When Tl4Nb2S11 [P-1] (on the r2SCAN+rVV10 structure) is calculated with G₀W₀@r2SCAN, the calculated least direct gap is 2.11 eV.

We ran CAM-B3LYP on α-MnS [Fm-3m] (on the r2SCAN structure) and found that its calculated least direct gap is 6.33 eV.

When Sr2SnSe5 [P2_12_12] (on the r2SCAN+rVV10 structure) is calculated with TASK, the calculated least direct gap is 1.71 eV.

When pseudo-hollandite TlCr5Se8 is calculated with DFT-LDA, the calculated least direct gap is 0.12 eV.

We ran r2SCAN0 on BiMg2VO6 [Pnma] and found that its calculated least direct gap is 5.72 eV.

When CuFeS2 (I-42d) is measured, the smallest direct gap is 0.76 eV (film, spectroscopic ellipsometry). When chalcopyrite CuFeS2 (on the r2SCAN structure) is calculated with CAM-B3LYP, the calculated least direct gap is 4.36 eV.

As measured, PbCuAsS3 (Pmn21) has a band gap of 1.33 eV (295 K). We ran B3LYP on seligmannite (PbCuAsS3) and found that its calculated least direct gap is 2.16 eV.

We ran HSE on antifluorite Rb2S [Fm-3m] and found that its calculated least direct gap is 3.26 eV.

When 3R-ZrCl2 [R3m] is calculated with SCAN, the calculated least direct gap is 1.57 eV.

Measurements on LiZnN (F-43m) find a band gap of 1.91 eV (at an unstated temperature). When LiZnN [F-43m] (on the r2SCAN structure) is calculated with CAM-B3LYP, the calculated least direct gap is 4.85 eV.

We ran HSE06+D3 on KBaB5O9 [P2_1/c] and found that its calculated least direct gap is 6.94 eV.

We ran revPBE+D3 on RbAuCl4 [C2/c] and found that its calculated least direct gap is 1.92 eV.

When RbBa2P5O15 [Pc] is calculated with r2SCANh, the calculated least direct gap is 6.96 eV.

We ran G₀W₀@r2SCAN, plus r2SCAN's shift by spin-orbit coupling on P2Se5 [P2_1/c] (on the r2SCAN+rVV10 structure) and found that its calculated least direct gap is 2.33 eV.

Measurements on CsSc(SeO3)2 (Pnma) find an optical gap of 5.2 eV (298 K, UV-vis diffuse reflectance). We ran r2SCAN0 on CsSc(SeO3)2 [Pnma] (on the r2SCAN structure) and found that its calculated least direct gap is 6.94 eV.

We ran LAK on brownmillerite-type Sr2Co2O5 [Ima2] and found that its calculated least direct gap is 0.88 eV.

When HgSO4 [Pmn21] is calculated with B3LYP, the calculated least direct gap is 3.72 eV.

Measurements on Ca12Al14O33 (I-43d) find an optical gap of 5.0 eV (approximate value, undoped insulating). We ran an optimally tuned hybrid on Ca12Al14O33 [I-4] (on the r2SCAN structure) and found that its calculated least direct gap is 4.42 eV.

When Cd2SnO4 [Pbam] (on the r2SCAN structure) is calculated with HSE, the calculated least direct gap is 2.09 eV.

In the lab, PtS (P42/mmc) shows a band gap of 1.4 eV (powder, diffuse reflectance). We ran evGW0 on cooperite (PtS) (on the r2SCAN structure) and found that its calculated least direct gap is 1.60 eV.

When CsCl-type CsAu [Pm-3m] is calculated with HSE06+D3, the calculated least direct gap is 1.59 eV.

Experiment gives Cs2HgSe2 (Pbam) an optical gap of 3.0 eV (at an unstated temperature, by diffuse reflectance, on a powder). We ran G₀W₀@PBE on Cs2HgSe2 [Pbam] (on the r2SCAN+rVV10 structure) and found that its calculated least direct gap is 3.53 eV.

Experiment gives BiSCl (Pnma) a band gap of 1.89 eV (SbSI type). We ran HSE06+D3 on demicheleite-(Cl) (BiSCl) [Pnma] and found that its calculated least direct gap is 2.59 eV.

When Heusler Ru2HfSn [Fm-3m] is calculated with r2SCAN0, the calculated least direct gap is 1.10 eV.

In experiments on BaSe (Fm-3m), the smallest direct gap is 3.66 eV (NaCl structure, 2 K, at X). We ran G₀W₀@r2SCAN, plus r2SCAN's shift by spin-orbit coupling on rock-salt BaSe (on the r2SCAN+rVV10 structure) and found that its calculated least direct gap is 3.65 eV.

We ran HSEsol on MnNb2O6 [Pbcn] and found that its calculated least direct gap is 3.63 eV.

When Bi2ZnB2O7 [Pba2] is calculated with HSEsol, the calculated least direct gap is 3.85 eV.

As measured, K2Ce(PO4)2 (P21/c) has a band gap of 2.46 eV (optical absorption). We ran HISS on K2Ce(PO4)2 [I4_1/amd] (on the r2SCAN structure) and found that its calculated least direct gap is 3.83 eV.

When Cd4As2I3 [Pa-3] is calculated with HSE06+D3, the calculated least direct gap is 2.31 eV.

In experiments on GaP (F-43m), the smallest direct gap is 2.78 eV (zincblende, 300 K). When zinc-blende GaP [F-43m] (on the r2SCAN structure) is calculated with GLLB-SC, the calculated least direct gap is 2.97 eV.

We ran revPBE on Nd2Ti2O7 [P21] (remark: 4f levels left out) and found that its calculated least direct gap is 3.10 eV.

Experimentally, LaScO3 (Pnma) has a band gap of 6.0 eV (onset of optical conductivity). When orthorhombic LaScO3 (on the r2SCAN structure) is calculated with mTASK, the calculated least direct gap is 5.45 eV.